Task: estimate the DFT-PBE result for vacancy-ordered double perovskite Rb2PdCl6.
Answer: atomic volume 29.5 Å³ per atom
As measured, Rb2PdCl6 (Fm-3m) has a volume of 27.69 Å³/atom (diffraction).

Q: What does DFT-r2SCAN give for Ti6OsSi (Pm-3)?
A: The computed VBM–CBM gap is 0.00 eV.

Task: estimate the r²SCAN+rVV10 result for YCrBr (P-3m1).
Answer: ΔE_f -0.86 eV/atom

Task: estimate the r²SCAN+U result for NaMnCrBr6 (F-43m).
Answer: net magnetization 0.89 Bohr magnetons per atom

Task: estimate the DFT-r2SCAN result for LaMoSiH (P4/nmm).
Answer: ΔE_f -0.60 eV/atom

Task: estimate the DFT-r2SCAN result for a CePt3(111) slab (Pm-3m).
Answer: work function φ 4.08 eV

Task: estimate the r²SCAN+U result for NiFeF6 (P4/m).
Answer: mass density 3.64 g/cm³ and signed distance to the hull of all other phases (positive above) 54 meV/atom

Q: What does DFT-r2SCAN give for SnSe (P6_3mc)?
A: The mass density is 5.33 g/cm³, the signed distance to the hull of all other phases (positive above) is 64 meV/atom, the atomisation energy per atom is 3.29 eV/atom and the density of states at the Fermi level is 0.05 per eV per atom.
In the lab, SnSe (Pnma) shows a cohesive energy of 619 kJ/mol (heats of formation). In the lab, SnSe (orthorhombic distorted rock salt, Pnma) shows a density of 6.18 g/cm³ (300 K).

Task: estimate the DFT-r2SCAN result for CrMnSi2P4 (Pc).
Answer: mass density 3.03 g/cm³, signed distance to the hull of all other phases (positive above) 114 meV/atom, atomisation energy per atom 3.97 eV/atom and density of states at the Fermi level 0.14 per eV per atom

Q: What does DFT-PBEsol give for ThTaN3 (R-3c) (compare: elements)?
A: The GGA-PBEsol atomic volume is 12.88 Å³ per atom and the energy of formation ΔE_f (GGA-PBEsol) is -1.554 eV/atom.

Q: What does r²SCAN+rVV10 give for LiNbN2 (P2/c)?
A: The mass density is 5.10 g/cm³, the signed distance to the hull of all other phases (positive above) is 31 meV/atom and the atomisation energy per atom is 5.64 eV/atom.

Task: estimate the DFT-r2SCAN result for Cr2F5 (P-1).
Answer: mass density 3.40 g/cm³, signed distance to the hull of all other phases (positive above) 31 meV/atom and atomisation energy per atom 4.55 eV/atom

Task: estimate the GW (G0W0@r²SCAN) result for NaSr2ReO6 (P2_1/c).
Answer: computed VBM–CBM gap 4.22 eV

Task: estimate the DFT-PBE result for La3TiVN6 (I4mm) (nonmagnetic calculation).
Answer: mass density 6.33 g/cm³, atomisation energy per atom 6.36 eV/atom and density of states at the Fermi level 0.12 per eV per atom

Q: What does r²SCAN+rVV10 give for BaTe2O6 (Cmcm)?
A: The computed VBM–CBM gap is 2.54 eV.

Task: estimate the r²SCAN with spin-orbit coupling result for LiSrAs (P-62m).
Answer: split-off energy Δ_0 at the VBM in r²SCAN 0.234 eV, VBM spin splitting (r2SCAN) 0.000 meV, Rashba parameter at the VBM (r2SCAN) 0.00 eV Å, spin splitting at the bottom of the conduction band with the r2SCAN meta-GGA 0.000 meV and Rashba parameter at the conduction band minimum (r2SCAN) 0.00 eV Å